How well do first-principles methods describe Ba3Ge2B6O16 (P-1)?

Volume
- calculated, r2SCAN: 11.9 Å³/atom
- calculated, PBEsol: 11.85 Å³/atom
- calculated, PET-OMAD-S (machine-learned potential): 11.8 Å³/atom
- calculated, PBE: 12.52 Å³/atom
- calculated, MACE-MPA-0 (machine-learned potential): 12.43 Å³/atom
- calculated, r²SCAN+rVV10: 11.7 Å³/atom
- expt.: 11.74 Å³/atom (293 K, diffraction)